Simulation summary

Q: What does RPA@r2SCAN give for MgTaRuCu [P4/nmm, tetragonal]?
A: The energy relative to the F-43m order is -117.4 meV/atom.

Q: What does PET-OMat-S (machine-learned potential) give for VAu2 [Cmcm] (-3% uniaxial strain along [100]) (remark: doubtful)?
A: The volume is 16.6 Å³ per atom.
Experimentally, unstrained VAu2 (Cmcm) has a volume of 15.93 Å³/atom (diffraction).

Q: What does r²SCAN give for Sr$_{2}$NCl [R$\bar{3}$m, rhombohedral]?
A: The lowest optical phonon at the zone centre (negative if imaginary) is 109.3 cm⁻¹.

Q: What does r²SCAN give for NiSeTe [P2$_{1}$3, cubic]?
A: The volume is 19.5 Å³ per atom.

Q: What does r2SCAN+rVV10 give for CdGeGa2O5 [P3m1]?
A: The volume is 11.6 Å³ per atom.

Task: estimate the LDA result for C6F8O4 [P-1] (at 3 GPa).
Answer: volume 9.1 Å³ per atom

Task: estimate the PET-OMat-S (machine-learned potential) result for Fe$_{5}$Si [P$\bar{3}$m1, trigonal].
Answer: lowest optical phonon at the zone centre (negative if imaginary) 190.5 cm⁻¹

Task: estimate the M06-SX result for Hf3PtSe8 [P-3m1].
Answer: calculated band gap 1.02 eV

Task: estimate the r²SCAN result for V$_{4}$Pd$_{4}$AgAu$_{3}$ [C2, monoclinic] (remark: doubtful: it includes the strain energy of another functional's geometry).
Answer: formation energy -0.11 eV per atom

Task: estimate the PET-OMat-S (machine-learned potential) result for Lu$_{4}$FeZn$_{3}$ [P4/mmm, tetragonal].
Answer: bulk modulus 62 GPa

Q: What does LDA give for B20 CrGe [P2$_{1}$3, cubic]?
A: The density of states within about 0.2 eV of the Fermi level is 0.939 states/eV per atom, the spin polarisation near the Fermi level is 35.05 % and the largest spin moment on one atom is 0.899 μB.

Q: What does PBEsol give for V$_{2}$Cu$_{5}$Ni [P$\bar{4}$m2, tetragonal]?
A: The reflectance at 589 nm is 52.35 %, the refractive index at 589 nm is 3.753, the extinction coefficient at 589 nm is 2.985, the refractive index at 193 nm is 1.970 and the extinction coefficient at 193 nm is 1.419.